Computed values

Mg5Zn3S6SeTe [Cm] / SCAN / calculated E_gap: 1.89 eV
AgCu₂Sn [#11], (010) face, 9.0 Å film / DFT-PBEsol / calculated E_gap: 0.00 eV
ZnTe [P6422], (11-20) surface, 7.8 Å film / DFT-HSE06 / calculated E_gap: 1.34 eV [experiment: bulk ZnTe (cubic, F-43m): band gap = 2.25 eV (300 K)]
Al₃Co [#221] / DFT-r2SCAN / calculated E_gap: 0.00 eV
zinc-blende GaN [#216], (110) face, 6.4 Å film / PBE0@PBE / calculated E_gap: 3.53 eV [experiment: bulk GaN (zincblende, F-43m): band gap = 3.28 eV]
HfZrO4 [Pmmn], (010) surface, 5.4 Å film / HSE06@PBE / calculated E_gap: 4.31 eV
anatase-type O₂Zr [#141] / DFT-PBE / calculated E_gap: 3.96 eV [experiment: O2Zr (P21/c): band gap = 5.5 eV]
Zr3SiO8 [P-43m] / HSE06@PBE / calculated E_gap: 5.92 eV
ordered CdTe₀.₂₅Se₀.₇₅ [#215] / PBE+D3(BJ) / calculated E_gap: 0.48 eV
AlAs₂In₂P [#8], (010) face, 8.2 Å film / RPBE / calculated E_gap: 1.35 eV
BiSSe₂Y [#160] / HSE06@PBE / calculated E_gap: 1.68 eV
BiCl₂F [#123] / DFT-PBE / calculated E_gap: 1.42 eV
spinel CdIn2O4 [Fd-3m] / HSE06@PBE / calculated E_gap: 2.26 eV
Cl₃I₃K₂Re [#42] / DFT-HSE06 / calculated E_gap: 2.18 eV
O₆Pb₂SnTi [#107] / vdW-DF / calculated E_gap: 2.17 eV
orthorhombic CuS [Cmcm], (001) surface, 13.7 Å film / DFT-PBE / calculated E_gap: 0.00 eV